First-principles data

| Crystal | Symmetry | Case | Functional | Remark | Ionization potential [eV] | measured |
|---|---|---|---|---|---|---|
| NaYF4 | - | (11-20) film, about 8 Å thick ({110} on the underlying cubic axes), with Sb for the outermost Y | DFT (LDA) | - | 6.80 | - |
| ZnHgCdTe3(010) surface | Imm2, #44 | slab thickness = 4.5 Å | DFT-PBE | - | 5.11 | - |
| half-Heusler ZnLiN(110) surface | - | slab thickness = 8.7 Å | DFT-PBE | - | 3.90 | - |
| Si2CGe(100) surface | Pmn2_1, #31 | slab thickness = 10.0 Å | DFT-PBEsol | - | 4.88 | - |
| PtHfS2Se2 | Pm, #6 | sheet, N = 2 layers | DFT (LDA) | doubtful | 5.29 | - |
| CdSe | - | (10-10) film, about 11 Å thick, with Te for the outermost Se | hybrid DFT (HSE06) | - | 5.53 | - |
| 3R-WS2 | R3m | sheet, 3 layers | vdW-DF-cx | doubtful | 5.21 | WS2 (R3m): ionisation energy = 5.74 eV (film, 1 layer) |
| BaHCl | - | (100) film, about 9 Å thick | DFT-PBEsol | - | 4.80 | - |
| stishovite (SiO2) | P4_2/mnm, #136 | (001) facet, slab thickness = 4.0 Å | HSE06@PBE | - | 8.42 | SiO2 (amorphous): ionisation energy = 9.4 eV |
| AlLiS2(11-20) surface | R3m, #160 | slab thickness = 9.5 Å | PBE+D4 | - | 5.94 | - |
| NaBiTe2 | R-3m | (11-20) surface, 9.0 Å film | AM05 | - | 4.86 | - |
| chalcopyrite CuInS2 | I-42d | (110) surface, 5.9 Å film | hybrid DFT (HSE06) | - | 5.96 | CuInS2 (I-42d): ionisation energy = 5.05 eV |
| BiSbSeTe2 | R3m, #160 | sheet, 1L | optB88-vdW | doubtful | 5.21 | - |
| Sb2Se2Te | R3m, #160 | sheet, N = 3 layers | HSE06@PBE | doubtful | 5.44 | - |
| ordered Ge0.4Si0.6(100) surface | C2/m, #12 | 5.7-Å-thick slab passivated with hydrogen | HSE06@PBE | - | 5.32 | - |
| ordered Mo0.5W0.5SSe | - | sheet | DFT-PBEsol | doubtful | 5.90 | - |
| Si3AsP2 | - | sheet | hybrid DFT (HSE06) | doubtful | 5.96 | - |
| SnC | - | sheet | hybrid DFT (HSE06) | - | 4.94 | - |
| ordered AlTe0.5Se0.375S0.125 | - | sheet | DFT (r2SCAN) | doubtful | 5.50 | - |
| Na3Cl2I(11-20) surface | P-3m1, #164 | slab thickness = 8.5 Å | vdW-DF2 | - | 5.70 | - |
| SnSSe | P3m1, #156 | sheet, N = 5 layers | optB88-vdW | doubtful | 6.51 | - |
| ordered Ga0.75Al0.25N(11-20) surface | P3m1, #156 | slab thickness = 6.4 Å | DFT-PBEsol | - | 5.85 | - |
| Ta3N5(001) surface | Cmcm, #63 | slab thickness = 10.2 Å | DFT (LDA) | - | 4.82 | Ta3N5 (orthorhombic, Cmcm): ionisation energy = 6.2 eV (nanostructure, UPS) |
| GePtS2Se2 | - | antimony atom occupying a selenium lattice site in a sheet, 1 of 12 replaced | hybrid DFT (HSE06) | doubtful | 6.16 | - |
| BiP(11-20) surface | R3m, #160 | slab thickness = 6.1 Å | PBE+D3(BJ) | - | 4.41 | - |
| ZnSe | - | (10-10) film, thickness ≈ 10 Å, O substituted for the outermost Se | DFT-PBE | - | 5.47 | - |
| ordered Cd0.5Zn0.5O(11-20) surface | R3m, #160 | slab thickness = 6.9 Å | DFT-PBE | - | 5.73 | - |
| VCrO4(110) surface | I4_1md, #109 | slab thickness = 6.8 Å | DFT-PBE | - | 6.20 | - |
| Si5C3 | - | sheet | HSEsol | - | 5.17 | - |
| K2Se3(110) surface | Cmc2_1, #36 | slab thickness = 12.0 Å | DFT (LDA) | - | 4.42 | - |
| Li2RbH3(11-20) surface | P-3m1, #164 | slab thickness = 10.0 Å | hybrid DFT (HSE06) | doubtful: the cells may differ in a second way, such as a distortion that only some of them made, so their differences needn't come from the stated change | 3.52 | - |
| trirutile Ta2MgO6(001) surface | - | slab thickness = 9.2 Å | HSE06@PBE | - | 8.88 | - |